As measured, NiPtCoFe (alloy, Fm-3m) has a saturation moment per atom of 1.452 μB (50 K, isothermal magnetization). Within LDA, orthorhombic NiPtCoFe (space group Pmmm, #47) is found to have a magnetic moment of 1.3 μB per atom.